In the lab, MoBr3 (phase not stated) shows a formation enthalpy of -283.7 kJ/mol (298.15 K, equilibrium measurements). With r2SCAN+U+rVV10, we obtain for molybdenum tribromide (MoBr<sub>3</sub>) [P6<sub>3</sub>/mcm] a formation energy of -0.9 eV/atom.
With r2SCAN+rVV10, we obtain for Li2HfTeO6 [R3] a volume of 10 Å³/atom.
With PBE, we obtain for SrCuBi intermetallic [P6<sub>3</sub>/mmc] a volume of 28 Å³/atom.
With r2SCAN+rVV10, we obtain for antiperovskite Ba<sub>3</sub>SnO a density of 5.65 g/cm³, an energy above competing phases of -69 meV/atom, a cohesive energy of 4.27 eV/atom and a states at Fermi level of 0.02 per eV per atom.
Calculations on vanadium ruthenium nitride (V<sub>2</sub>RuN) [P6<sub>3</sub>/mmc] with r2SCAN yield a magnetic moment of 0.0 μB/atom.
Experiment gives KAlH4 (I41/a) a volume of 15.62 Å³/atom (diffraction). Calculations on potassium alanate (KAlH<sub>4</sub>) [P4/nbm] with HSE06 yield a volume of 16 Å³/atom.
With r2SCAN+U, we obtain for thorium uranium fluoride (ThUF<sub>9</sub>) [P422] a theoretical band gap of 1.5 eV.
With r2SCAN+U, we obtain for Sr3LaCo2O8 [Amm2] a density of 5.92 g/cm³ and an energy above competing phases of -12 meV/atom.
Calculations on ytterbium beryllium phosphide (YbBe<sub>2</sub>P<sub>2</sub>) [P-3m1] (no spin) with r2SCAN yield a density of 5.43 g/cm³, a cohesive energy of 4.17 eV/atom and a states at Fermi level of 0.29 per eV per atom.
Calculations on O1 P1 Y1 Zn1 [R-3m] with r2SCAN yield a magnetic moment of 0.0 μB/atom.
Calculations on Ge1 Mn2 O6 Ru1 [R3] with r2SCAN+U yield a formation energy of -1.8 eV/atom.
Experimentally, Cl1 Cu1 Te2 (P21/c) has an optical gap of 1.2 eV (single crystal, 298 K, spectral reflectance). Calculations on Cl1 Cu1 Te2 [Pcca] with r2SCAN+rVV10 yield a theoretical band gap of 0.7 eV.
With r2SCAN, we obtain for LuPb<sub>2</sub> intermetallic [I4/mmm] (no spin) a formation energy of -0.2 eV/atom.
With HSE06, we obtain for Pa2O4S [R-3m] a theoretical least direct gap of 2.53 eV.
With r2SCAN, we obtain for BaSrSn intermetallic [Pnma] a magnetic moment of 0.0 μB/atom.
Calculations on Be4 C1 N4 [Cmcm] with PBE yield a formation energy of -0.6 eV/atom.
With HSE06, we obtain for barium copper zinc antimonide (Ba<sub>2</sub>CuZn<sub>2</sub>Sb<sub>3</sub>) [P6<sub>3</sub>/mmc] a volume of 29 Å³/atom.
With HSE06+D3, we obtain for KPd3O6 [C2/m] a volume of 15 Å³/atom.
Calculations on TiVCl4 [P2/m] with r2SCAN+U+rVV10 yield a largest atomic moment of 2.49 μB, a magnetisation of 0.00 T and a lead of parallel spins over the best other order of -3 meV per magnetic atom.
Calculations on lithium iron phosphide (LiFeP) [P4/nmm] with r2SCAN yield a formation energy of -0.6 eV/atom.
Calculations on KAlSiO4 [R-3m] with r2SCAN+rVV10 yield a shear modulus of 35 GPa and a Young's modulus of 90 GPa.
Calculations on potassium cobalt oxide (KCo<sub>2</sub>O<sub>4</sub>) [P2<sub>1</sub>/m] with r2SCAN yield a density of 4.32 g/cm³, a cohesive energy of 4.56 eV/atom and a states at Fermi level of 0.25 per eV per atom.
With r2SCAN, we obtain for calcium superoxide (Ca(O<sub>2</sub>)<sub>2</sub>) [C2] a magnetic moment of 0.0 μB/atom.
With r2SCAN+rVV10, we obtain for Ba3 Mg2 Sb2 Te2 [R-3m] a density of 4.79 g/cm³ and a cohesive energy of 3.79 eV/atom.
Calculations on magnesium manganese selenide (MgMn<sub>4</sub>Se<sub>5</sub>) [I-4] with r2SCAN+rVV10 yield a largest atomic moment of 4.24 μB, a magnetisation of 0.00 T and a lead of parallel spins over the best other order of -115 meV per magnetic atom.
Calculations on Ca₅UC₄ [C2, #5] with PBE yield a density of 3.81 g/cm³, an energy above competing phases of 256 meV/atom, a cohesive energy of 4.51 eV/atom and a states at Fermi level of 0.38 per eV per atom.
With r2SCAN+U, we obtain for rubidium chromium fluoride (RbCrF<sub>5</sub>) [P4/m] a largest atomic moment of 1.61 μB, a magnetisation of 0.00 T and a lead of parallel spins over the best other order of -10 meV per magnetic atom.
Calculations on Zr4RuB2As [I4/mcm] with r2SCAN (remark: the magnetic order is undecided) yield a largest atomic moment of 0.37 μB, a magnetisation of 0.00 T, a size of the spin polarisation at Fermi level of 0.0 % and a lead of parallel spins over the best other order of -2.9 meV per magnetic atom.
Calculations on cesium actinium ruthenium oxide (CsAcRu<sub>2</sub>O<sub>7</sub>) [P4/mmm] with r2SCAN yield a magnetic moment of 0.0 μB/atom.
With DD-r2SCANH with spin-orbit coupling, we obtain for Rb2NaScF6 [Fm-3m] an excess of the least direct gap over the band gap by DD-r2SCANH of 0.00 eV.
With r2SCAN+rVV10, we obtain for barium silver phosphide (BaAgP) [I4<sub>1</sub>md] a shear modulus of 32 GPa and a Young's modulus of 82 GPa.
Calculations on Zr<sub>5</sub>Al<sub>3</sub> intermetallic [P6<sub>3</sub>/mcm] with r2SCAN yield a volume of 21 Å³/atom.